Computed values

- Sr₂LiNa₃O₄ (Cm, monoclinic), (100)-plane biaxial strain: +1%: DFT-HSE06 theoretical minimum direct energy gap 4.375 eV
- RbCuS (I4/mmm), started as I-4m2: r2SCANh theoretical minimum direct energy gap 2.764 eV
- RbCd2BO3Br2 (R32), on the lattice of RbZn2BO3Br2: PBEsol0 theoretical minimum direct energy gap 5.412 eV
- rock-salt MgSe (Fm-3m), -3% biaxial strain in the (001) plane, other dimensions held: DFT-HSE06 theoretical minimum direct energy gap 3.922 eV [experimental value: unstrained MgSe (zinc blende, F-43m): band gap 4.05 eV (300 K)]
- Al₃Ga₂N₅ (R3m, rhombohedral): DFT-HSE06 theoretical minimum direct energy gap 4.184 eV [experimental value: Al0.6Ga0.4N (alloy, wurtzite, P63mc): band gap 4.72 eV (film, 295 K, optical transmission)]
- HfNBr (P4/nmm, tetragonal): DFT-HSE06 theoretical minimum direct energy gap 3.664 eV
- Ga₆InP₇ (R3m, rhombohedral), at a pressure of 6 GPa: DFT-HSE06 theoretical minimum direct energy gap 2.155 eV
- β-Ga2O3 (C2/m), +1.2% biaxial strain in the (100) plane: DFT-HSE06 theoretical minimum direct energy gap 4.151 eV [experimental value: unstrained Ga2O3 (β, monoclinic, C2/m): smallest direct gap 4.76 eV]